First-principles data

PtLa₂Ge (space group P2₁/m); r2SCAN; V/N: 26.8 A^3/atom
ZrCaO₃ (space group R3c); r²SCAN, of the electrons alone, at long wavelengths; birefringence Δn: 0.040; refractive index: 2.034; vs expt.: ZrCaO3 (orthorhombic perovskite, Pnma): refractive index = 2.05 (at 589 nm, least principal value)
chalcopyrite GaCuS₂; r2SCAN; shear elastic modulus: 39 GPa; E: 103 GPa
AlScCO (space group P6₃mc); r2SCAN; κL along a at 300 K (BTE, r2SCAN): 27.77 W/mK; r2SCAN lattice thermal conductivity κL in the b direction at 300 K from the phonon Boltzmann equation: 27.77 W/mK; c-axis κ_lat at 300 K from first-principles Boltzmann transport (r²SCAN): 23.81 W/mK; mean free path above which phonons carry half of the heat at 300 K (Boltzmann transport, r²SCAN): 55.6 nm; mean κ_lat at 300 K with no phonon–isotope scattering (r2SCAN phonon BTE): 26.47 W/mK; relative weight of four-phonon processes in the scattering of heat-conducting phonons at 300 K (r2SCAN Boltzmann transport): 3.3 %
ordered GeSe₀.₅S₀.₅ (space group Pmc2₁); strained cells' levels (r²SCAN, without spin-orbit coupling); hole deformation potential: 2.8 eV
Tb₅SbTe₅ (space group C2/m); anisotropic Eliashberg theory in r²SCAN; anisotropic Migdal–Eliashberg critical temperature Tc calculated with r²SCAN: 0.0 K
MnNi5 (space group Cmmm); r2SCAN; density ρ: 8.78 g cm⁻³; signed distance to the hull of all other phases (positive above): 7 meV per atom; cohesive energy: 4.53 eV per atom
CoY₃O₆ (space group R3̄); Meep, on r²SCAN with the gap of HSE06; WGP extinction ratio at 193 nm: 28.6 dB; 193 nm transmittance as a wire-grid polarizer: 30 %
ordered InSb₀.₂₅P₀.₇₅ (space group Amm2); r²SCAN+rVV10; mean free path above which phonons carry half of the heat at 300 K (Boltzmann transport, r²SCAN): 178.2 nm; relative weight of four-phonon processes in the scattering of heat-conducting phonons at 300 K (r2SCAN Boltzmann transport): 20.6 %
graphite (C) (space group P63/mmc); r²SCAN+rVV10; V/N: 8.7 A^3/atom; vs expt.: volume = 8.82 Å³/atom (diffraction)
Mn₄Zr₃Ge₄(110) slab (space group Immm); r2SCAN; surface energy per unit area: 1.72 J/m2
SrNi₂As₂O₈ (space group R3̄); r²SCAN+U; V/N: 12.1 A^3/atom